Computed values

rev-vdW-DF2 run on Pb₄SSe₃ (space group Pmm2) (remark: without LO-TO splitting) finished: highest Γ-point phonon frequency = 172 cm⁻¹
PET-OMAD-S (machine-learned potential) run on RbH (space group Fm-3m), at the lattice parameters of CsH finished: VRH shear modulus G = 6.80 GPa, polycrystalline Young's modulus (Hill) = 14.85 GPa, C11 = 13.34 GPa, C12 = 2.41 GPa, C44 = 7.87 GPa, polycrystalline Poisson's ratio ν (Hill average) = 0.091
SevenNet-0 (machine-learned potential) run on CoCuZn4Hg4 (space group Cmm2), -3.6% uniaxial strain along [100], other dimensions held finished: energy relative to the unstrained structure = 8.526 meV atom⁻¹, uniaxial stress (+ tensile, − compressive) = -3.873 GPa
Stillinger-Weber (force field) run on wurtzite CdS (space group P63mc), -1.6% biaxial strain in the (0001) plane (remark: without LO-TO splitting) finished: highest Γ-point phonon frequency = 391 cm⁻¹; vs experimental value: CdS (F-43m): highest zone-centre phonon 246 cm⁻¹ (film, 4.1 nm, 100 K, in situ resonant Raman)
PBEsol run on cubic Sr₂NiWO₆ (space group Fm-3m) finished: unit-cell edge length a = 7.845 Å, density = 7.067 g/cm³, mean nearest-neighbour (NN) spacing = 2.098 Å; vs experimental value: Sr2NiWO6 (tetragonal double perovskite, I4/m): density 6.97 g/cm³ (powder, nanostructure, 292 K, X-ray density, nanocrystalline, 49 nm crystallites, XRD Rietveld refinement)
PET-MAD-S 1.6 (machine-learned potential) run on Ag₂ClBr (space group P4/mmm) finished: cell volume per atom = 22.9 A^3/atom
r²SCAN run on spinel Sc₂MnSe₄, uniaxially strained by -4.5% along [001], zero transverse strain finished: calculated energy band gap = 0.45 eV
r²SCAN run on RbAu₄In₂ (space group I4/mcm) finished: cell volume per atom = 23.8 A^3/atom; vs experimental value: volume 23.06 Å³/atom (293 K, diffraction)
PBEsol run on TiNbAs₂Cl₂ (space group P2/m) finished: enthalpy of formation = -0.84 eV atom⁻¹
PBE+U run on NaMnHfF₇ (space group Cmcm) finished: unit-cell edge length a = 6.750 Å, b-axis lattice constant = 10.68 Å, c-axis length = 8.217 Å
SCAN run on SrPb3 (space group Pm-3m), +3% biaxial strain in the (111) plane finished: cell volume per atom = 32.2 A^3/atom; vs experimental value: unstrained SrPb3 (P4/mmm): volume 30.84 Å³/atom (diffraction)
PBEsol run on NbTi₂Si₂Ge (space group P2/m) finished: cell volume per atom = 15.2 A^3/atom
PBE run on Sc2GaAlN4 (space group R3m) finished: K0 = 209 GPa
PBEsol run on Ta (space group Im-3m) finished: unit-cell edge length a = 3.284 Å, density = 16.96 g/cm³, mean nearest-neighbour (NN) spacing = 2.844 Å, shortest interatomic distance involving Ta = 2.844 Å; vs experimental value: a = 3.303 Å (bcc, bulk), density 16.6 g/cm³ (cubic)
PBE run on InAl₂GaPAs₃ (space group Pm), (001)-plane biaxial strain: +0.5% finished: mh* (harmonic average over directions) = 0.146 m_e, energy relative to the unstrained structure = 0.503 meV atom⁻¹, average in-plane stress (tensile positive) = 0.662 GPa
PET-OMAD-S (machine-learned potential) run on Al₄PAs₃ (space group I-42m) finished: VRH shear modulus G = 37.26 GPa, polycrystalline Young's modulus (Hill) = 95.10 GPa, C11 = 103.8 GPa, C12 = 54.32 GPa, C13 = 54.40 GPa, C33 = 103.6 GPa